First-principles data

Ba4Zn5As4O3 (C2221), (170) surface by r2SCAN (remark: on (170), C next to Ba, H to O) → adsorption energy ΔE_ads of CH4 dissociated into neighboring fragments, calculated with r2SCAN -0.02 eV
C5 Ti2 V4 (P2/m) by r2SCAN → density 5.43 g/cm3, decomposition energy (negative if stable) 52 meV atom⁻¹, cohesive energy per atom 6.73 eV/atom, N(EF) 0.47 per eV per atom
H2 Na2 Te1 Zn1 (Pmmn), neutral V_{Zn}, Zn-rich growth conditions by r2SCAN+rVV10 → ΔEf 0.75 eV
Cu3SCl2 (Imm2), (011) surface by r2SCAN → γ_surf 0.21 J m⁻²
(010)-oriented Al1 La1 N1 O5 Sr1 Ta1 surface (Imm2) by r2SCAN → γ_surf 1.52 J m⁻²
GaAl2Sb3 (Pmn21) by r2SCAN+rVV10 → atomic volume 28.9 A^3/atom
Ag2CdSiO4 (Pc) by r2SCAN+rVV10 → atomic volume 13.8 A^3/atom
TaW3 (Immm) by r2SCAN → compression modulus 290 GPa
O5 V2 (Pnma) by HSE06 → theoretical minimum vertical gap between the valence and conduction bands 3.72 eV; vs lab value: O5 V2 (Pmmn): smallest direct gap = 2.3 eV (powder, diffuse reflectance)
ordered Mg0.25Cd0.75Te (P-43m) by HSE06 → net spin moment 0.00 μB per atom
Mo2 Ru2 Ti3 (R-3m) by r2SCAN → density 8.49 g/cm3, cohesive energy per atom 5.93 eV/atom, N(EF) 0.351 per eV per atom
Ca1 Ga2 O6 Si1 (P-1) by r2SCAN → net spin moment 0.00 μB per atom